Computed values

We ran r2SCAN meta-GGA on LaCuSi3 [Fmm2] (remark: doubtful: the k-mesh, or the interpolation on it, may be too coarse) and found that its unit-cell parameter a is 6.147 angstrom and its lattice parameter b is 6.210 angstrom.
We ran r2SCAN+D3(BJ) on AgAuBr2Cl2 [P-1] (-3% isotropic strain within the (001) plane) and found that its unit-cell parameter a is 3.990 angstrom, its lattice parameter b is 6.494 angstrom, its cell length c is 12.40 angstrom, its mass density is 5.857 g/cm³, its mean NN distance is 2.425 angstrom and its minimum first-shell coordination distance d_min of Au is 2.313 angstrom.
We ran r2SCAN+D3(BJ) on VCdBr4 [C2/m] and found that its unit-cell parameter a is 14.13 angstrom, its lattice parameter b is 3.884 angstrom, its cell length c is 6.786 angstrom, its mass density is 4.897 g/cm³, its mean NN distance is 2.667 angstrom and its ∠(a, c) of the conventional cell is 118.5 °.
We ran r2SCAN+D3(BJ) on germanium disulfide [P4_2/nmc] and found that its unit-cell parameter a is 3.474 angstrom, its cell length c is 11.02 angstrom, its mass density is 3.413 g/cm³, its mean NN distance is 2.235 angstrom and its average distance between Ge and its 4 nearest neighbours is 2.235 angstrom. As measured, GeS2 (P42/nmc) has a = 3.469, c = 10.975 Å (powder, Rietveld refinement). As measured, GeS2 (phase not stated) has a density of 2.9 g/cm³.
We ran DFT (PBEsol) on calcium peroxide [Cmcm] and found that its unit-cell parameter a is 4.498 angstrom, its lattice parameter b is 8.153 angstrom, its cell length c is 4.547 angstrom, its mass density is 2.871 g/cm³ and its mean NN distance is 1.784 angstrom. When CaO2 (I4/mmm) is measured, the density is 3.23 g/cm³.
When InTe [R3m] (-3% biaxial strain in the (0001) plane) is calculated with r2SCAN+D3(BJ), the unit-cell parameter a is 4.188 angstrom, the cell length c is 27.32 angstrom, the mass density is 5.819 g/cm³, the mean NN distance is 2.796 angstrom, the minimum first-shell coordination distance d_min of Te is 2.818 angstrom and the maximum distance from Te to its first-shell neighbors is 2.819 angstrom. As measured, unstrained InTe (tetragonal, I4/mcm) has a density of 6.29 g/cm³.
We ran r2SCAN meta-GGA on ordered Mg0.5Zn0.5O [Pmn2_1] (-0.8% isotropic strain within the (001) plane) and found that its unit-cell parameter a is 3.235 angstrom, its lattice parameter b is 5.436 angstrom, its cell length c is 5.586 angstrom, its mass density is 4.114 g/cm³, its mean NN distance is 1.942 angstrom and its minimum first-shell coordination distance d_min of Mg is 1.940 angstrom.
When calcium fluoride [Fm-3m] (-1.5% [111] uniaxial strain) is calculated with r2SCAN meta-GGA, the unit-cell parameter a is 5.442 angstrom, the mass density is 3.218 g/cm³, the mean NN distance is 2.335 angstrom, the minimum first-shell coordination distance d_min of F is 2.335 angstrom, the maximum distance from F to its first-shell neighbors is 2.364 angstrom and the mean lateral strain ε_lat is 0.493 %. As measured, unstrained CaF2 (cubic, Fm-3m) has a = 5.463 Å (300 K). As measured, unstrained CaF2 (fluorite, Fm-3m) has a density of 3.2 g/cm³ (colorless).
We ran DFT (PBEsol) on Y2Co2RhGe [C2/m] and found that its unit-cell parameter a is 8.264 angstrom, its lattice parameter b is 5.229 angstrom, its cell length c is 5.115 angstrom, its mass density is 8.223 g/cm³, its mean NN distance is 2.595 angstrom and its ∠(a, c) of the conventional cell is 120.6 °.
When WC-type zirconium monotelluride (-0.75% [11-20] uniaxial strain) is calculated with r2SCAN meta-GGA, the unit-cell parameter a is 3.804 angstrom, the cell length c is 3.877 angstrom, the mass density is 7.512 g/cm³, the mean NN distance is 2.924 angstrom, the minimum first-shell coordination distance d_min of Zr is 2.924 angstrom and the maximum distance from Zr to its first-shell neighbors is 2.929 angstrom. Experimentally, unstrained ZrTe (P-6m2) has a = 3.76, c = 3.86 Å (powder).
We ran r2SCAN meta-GGA on Rb2TeO2F4 [I4/m] (-1.6% [001] uniaxial strain) and found that its unit-cell parameter a is 5.949 angstrom, its cell length c is 9.646 angstrom, its mass density is 3.955 g/cm³, its mean NN distance is 2.130 angstrom, its minimum first-shell coordination distance d_min of O is 1.806 angstrom and its maximum distance from O to its first-shell neighbors is 1.806 angstrom.
When CsPdO6Br [P312] is calculated with r2SCAN meta-GGA, the unit-cell parameter a is 5.006 angstrom, the cell length c is 6.826 angstrom, the mass density is 4.654 g/cm³ and the mean NN distance is 1.962 angstrom.
We ran r2SCAN meta-GGA on ordered Mg0.75Hg0.25S [P-43m] and found that its unit-cell parameter a is 5.724 angstrom, its mass density is 3.558 g/cm³, its mean NN distance is 2.465 angstrom, its minimum first-shell coordination distance d_min of S is 2.451 angstrom and its maximum distance from S to its first-shell neighbors is 2.565 angstrom.
We ran r2SCAN meta-GGA on CaBi2ZrO6 [R3] (at 6 GPa) and found that its unit-cell parameter a is 5.859 angstrom, its cell length c is 14.26 angstrom, its mass density is 7.581 g/cm³, its mean NN distance is 2.150 angstrom, its minimum first-shell coordination distance d_min of Zr is 2.039 angstrom and its maximum distance from Zr to its first-shell neighbors is 2.168 angstrom.
When HfVSi2O7 [C2] (under an applied pressure of 3 GPa) is calculated with HSE06 hybrid DFT, the unit-cell parameter a is 6.492 angstrom, the lattice parameter b is 8.456 angstrom, the cell length c is 4.690 angstrom, the mass density is 5.243 g/cm³, the mean NN distance is 1.701 angstrom and the minimum first-shell coordination distance d_min of Si is 1.597 angstrom.
We ran rVV10 on Ge2NiCl6 [P-3] and found that its unit-cell parameter a is 6.673 angstrom, its cell length c is 5.647 angstrom and its average of the 2 shortest interatomic distances from the Cl site is 2.480 angstrom.